DFT results

Formula	Space group	System	experiment	Theory	Result
In2PAs	I-42d	+1.5% [001] uniaxial strain	-	r2SCAN+D4	volume per atom 26.9 Å3/atom
ScBN2	I41/amd	at 5 GPa	-	r²SCAN	mass density 3.531 g/cm^3; mean distance to the closest neighbouring atom 1.544 Å; closest interatomic contact involving scandium 2.022 Å
TaNbO5	Pmn21	+3% biaxial strain in the (001) plane, other dimensions held	-	LDA	mean distance to the closest neighbouring atom 1.888 Å; d_min(Nb–first shell) 1.790 Å; longest center-to-vertex distance in the Nb coordination polyhedron 2.199 Å
ZnS	P3m1	-3.6% biaxial strain in the (0001) plane, other dimensions held	-	GGA-PBE	elastic strain energy 30.98 meV per atom; half-trace of the in-plane stress tensor (compression negative) -7.099 GPa
GeSn2	P-3m1	-	-	GGA-PBE	formation energy 0.04 eV atom⁻¹
Ni3Ag3Al2	Pmm2	-	-	r²SCAN	calculated energy gap 0.00 eV
Pd5CaSe	P4/mmm	-	-	GGA-PBEsol	mass density 9.312 g/cm^3; mean distance to the closest neighbouring atom 2.608 Å; unit-cell parameter a 4.049 Å; cell parameter along the c axis 7.084 Å; ⟨d⟩ from the Ca site to its 12 NNs 2.881 Å
alpha-Li2O	-	-	volume 8.23 Å³/atom (diffraction)	rigid-ion Morse (force field)	volume per atom 8.2 Å3/atom